AlVTe2O8 (space group P2_1/c) by BLYP → volume 15.0 Å³ per atom [measured: volume 13.05 Å³/atom (298 K, diffraction)]
B2 TiOs (space group Pm-3m) by PET-MAD (a learned potential that was trained on r2SCAN), at its own relaxed structure and not DFT's → volume 14.7 Å³ per atom [measured: volume 14.47 Å³/atom (diffraction)]